* RuLa$_{2}$Si in R3m, #160: r2SCAN+SOC (remark: doubtful: it includes the strain energy of another functional's geometry) heat of formation -0.57 eV/atom
* CdSiP$_{2}$ in I$\bar{4}$2d, #122, Se dopant on a Cd site (SeCd), 1 in 10: DFT (r2SCAN) cell length a 5.749 angstrom, c-axis lattice parameter 10.31 angstrom, average nearest-neighbor distance at the 4-coordinate dopant site 2.670 angstrom, volume change per atom 0.286 %
* AuPd$_{2}$ in I4/mmm, #139: r2SCAN+SOC electronic DOS in a window of about ±0.4 eV centered on the Fermi energy 1.139 states/eV per atom
* Ni$_{2}$Co$_{2}$TaZr in Imm2, #44: WC (remark: doubtful: the average over energy may be far from the value at the Fermi level itself, and can even change the other way) electronic DOS in a window of about ±0.4 eV centered on the Fermi energy 1.194 states/eV per atom
* RbLiZnO2 in C2/m, S substituting for O (3-fold site), 4.17% S: hybrid DFT (HSE06) cell length a 10.89 angstrom, b 3.425 angstrom, c-axis lattice parameter 8.581 angstrom, average nearest-neighbor distance at the 3-coordinate dopant site 2.372 angstrom, volume change per atom 3.064 %
* Zr2Cr3Si in P63/mmc, neutral Zr vacancy, 36-atom cell, from the pure elements: SevenNet-0 (machine-learned potential) formation energy 3.08 eV
* Ni$_{2}$Pt$_{4}$CoFe in I4/mmm, #139, (100) slab, 7.6 Å film: hybrid DFT (HSE06) computed band gap E$_{g}$ 0.00 eV
* wurtzite BeO, Pt dopant on a Be site (PtBe), 1 in 18: DFT (PBEsol) (remark: doubtful: two programs disagree under PBEsol) maximum local spin moment 1.185 μ_B
* 2H-CuScO$_{2}$ in P6$_{3}$/mmc, #194, Au dopant on a Sc site (AuSc), 1 in 8: TASK computed largest eigenvalue gap in the neighborhood of the Fermi level 1.765 eV, computed energy separation between the highest filled and lowest empty states 0.412 eV; vs experiment: undoped CuScO2 (phase not stated): band gap 3.5 eV
* In2GeSiO7 in Cm, neutral Ge vacancy, 44-atom cell: hybrid DFT (HSE06) computed largest eigenvalue gap in the neighborhood of the Fermi level 2.791 eV, computed energy separation between the highest filled and lowest empty states 2.791 eV, net magnetic moment of the simulation cell (spin only) 4 μ_B, maximum local spin moment 0.933 μ_B
* ZnZrHfMg in P4mm, #99: DFT (r2SCAN) cell length a 3.119 angstrom, c-axis lattice parameter 8.289 angstrom, crystallographic density D$_{x}$ 7.403 g/cc, nearest-neighbor distance averaged over all atoms 2.920 angstrom, minimum nearest-neighbour distance 2.807 angstrom
* AlInBSb$_{3}$ in Imm2, #44, neutral In vacancy (VIn), 30-atom cell: DFT (PBEsol) electronic DOS in a window of about ±0.4 eV centered on the Fermi energy 0.207 states/eV per atom
* TaS$_{2}$ in R$\bar{3}$m, #166, W dopant on a Ta site (WTa), 1 in 8: HSE06+D3(BJ) electronic DOS in a window of about ±0.4 eV centered on the Fermi energy 0.368 states/eV per atom
* Nb$_{2}$BaO$_{6}$ in Pbam, #55: DD-RSH-CAM computed largest eigenvalue gap in the neighborhood of the Fermi level 5.157 eV, computed energy separation between the highest filled and lowest empty states 5.157 eV; vs experiment: Nb2BaO6 (C2221): band gap 3.84 eV (powder, diffuse reflectance)
* ZnPbF6 in R-3, (10-10) surface, 4.6 Å film: sX-LDA ionisation energy 10.54 eV
* AlGa$_{2}$B$_{3}$As$_{6}$ in Cm, #8, neutral B self-interstitial (B$_\text{i}$), 48-atom cell: DFT (r2SCAN) largest displacement of a host atom 0.930 angstrom
* Sn$_{2}$CuPdLa in P4/nmm, #129, (100) slab, 6.7 Å film: r2SCAN+rVV10 work function 4.08 eV
* CrW$_{2}$ in Cmcm, #63: MS-PBEl electronic DOS in a window of about ±0.2 eV centered on the Fermi energy 0.499 states/eV per atom
* Pt4GaSi in P4/mmm: r2SCAN+SOC electronic DOS in a window of about ±0.4 eV centered on the Fermi energy 0.190 states/eV per atom
* SrCuP in P-6m2, (11-20) surface, 18.2 Å film: hybrid DFT (HSE06) (remark: doubtful) conduction band minimum below the vacuum level 2.78 eV
* BaFeRhP2 in I-4m2: vdW-DF-cx electronic DOS in a window of about ±0.4 eV centered on the Fermi energy 0.530 states/eV per atom
* Zn$_{3}$MgS$_{3}$Te in P3m1, #156, neutral Te vacancy (VTe) (next to 4 Zn), 48-atom cell, from the pure elements: DFT (PBEsol) formation energy 1.97 eV
* Cu2ZnGeTe4 in I-42m, Mn substituting for Ge, 1 in 4: r2SCAN+rVV10 substitution energy -0.56 eV
* MnAg$_{2}$F$_{6}$ in C2/m, #12, Hg dopant on an Ag site (HgAg), 1 in 6: DFT (PBEsol) cell length a 5.542 angstrom, b 9.256 angstrom, c-axis lattice parameter 4.819 angstrom, average nearest-neighbor distance at the 6-coordinate dopant site 2.363 angstrom, volume change per atom 1.639 %